Calculated properties

With DFT (PBE), we obtain for D023 ZrAl3 (I4/mmm) an a-axis length of 4.013 angstrom, a unit cell dimension c of 17.35 angstrom, a density of 4.092 g cm⁻³, a mean nearest-neighbor separation of 2.839 angstrom and a shortest interatomic contact of 2.838 angstrom. As measured, it has a = 4.011, c = 17.32 Å (ZrAl3 type (DO23)) and a density of 4.1 g/cm³ (tetragonal).

Calculations on substitutional Mn on the Ti site (site 2 of 3) in tetragonal Ti4Nb3Al9 (#123) (substituted fraction x = 1/8) with DFT (PBEsol) yield an a-axis length of 5.580 angstrom, a unit cell dimension c of 8.125 angstrom, an avg. dopant–NN distance (12 neighbors) of 2.775 angstrom and a volume change per atom of -0.882 %.

Calculations on HfSi3C4 (P3m1) with DFT (PBE) yield an a-axis length of 3.192 angstrom, a unit cell dimension c of 10.71 angstrom, a density of 5.459 g cm⁻³, a mean nearest-neighbor separation of 1.932 angstrom and a mean interatomic distance between hafnium and its 4 nearest neighbouring atoms of 2.119 angstrom.

With DFT (PBEsol), we obtain for substitutional Nb on the Mo site (site 2 of 3) in hexagonal TaMoN2 (#174) (substituted fraction x = 1/9) an a-axis length of 5.141 angstrom, a unit cell dimension c of 5.743 angstrom, an avg. dopant–NN distance (6 neighbors) of 2.147 angstrom and a volume change per atom of 0.334 %.

With DFT (PBEsol), we obtain for substitutional Zn on the B site (site 4 of 6) in monoclinic B2NP (#8) (with 8.33% zinc) an a-axis length of 11.48 angstrom, a b of 2.814 angstrom, a unit cell dimension c of 7.114 angstrom, a ⟨dNN⟩ at the dopant site of 1.936 angstrom and a volume change per atom of 10.07 %.

With DFT (PBEsol), we obtain for trigonal TaSi3C4 (#156) an a-axis length of 3.149 angstrom and a unit cell dimension c of 10.55 angstrom.

With DFT (PBE), we obtain for a (010) film of YScInN3 (≈7-Å-thick layer, indices in the ordered crystal's lattice basis) an a-axis length of 3.345 angstrom, a b of 9.937 angstrom, a mean nearest-neighbor separation of 2.297 angstrom and an out-of-plane distance between the outermost atoms of 4.725 angstrom.

Calculations on tetragonal Ni2TlSe2 (#139) with DFT (PBEsol) yield an a-axis length of 3.810 angstrom, a unit cell dimension c of 13.15 angstrom, a density of 8.344 g cm⁻³, a mean nearest-neighbor separation of 2.534 angstrom and a shortest interatomic contact of 2.339 angstrom. In experiments on it, a = 3.87, c = 13.43 Å (ThCr2Si2-type tetragonal, 300 K, powder XRD).